First-principles data

## Be2B2O5 (C2/c)
DFT (r2SCAN) results
mean atomic volume: 9.4 Å³ per atom

## chromium orthovanadate (CrVO$_4$) (Cc, #9)
HSE06+D3 results
mean atomic volume: 9.8 Å³ per atom
measured: CrVO4 (Cmcm): volume 11.38 Å³/atom (diffraction)

## As2 Pd1 Rb2 (Cmcm, #63)
HSEsol results
mean atomic volume: 30.0 Å³ per atom

## Sr3Ti2Ge3O11 (Cmmm)
DFT (r2SCAN) results
mean atomic volume: 13.4 Å³ per atom

## Ba1 Co1 La1 O6 Pt1 (R$\bar{3}$, #148)
r²SCAN+U results
mean atomic volume: 13.2 Å³ per atom

## Al1 Cu1 P2 Se6 (R3, #146)
r²SCAN+rVV10 results
mean atomic volume: 23.0 Å³ per atom

## LiAl2Te3I (Cm)
HSEsol results
mean atomic volume: 32.1 Å³ per atom

## Ag2 Li1 O4 V1 (Fdd2, #43)
DFT (r2SCAN) results
mean atomic volume: 14.8 Å³ per atom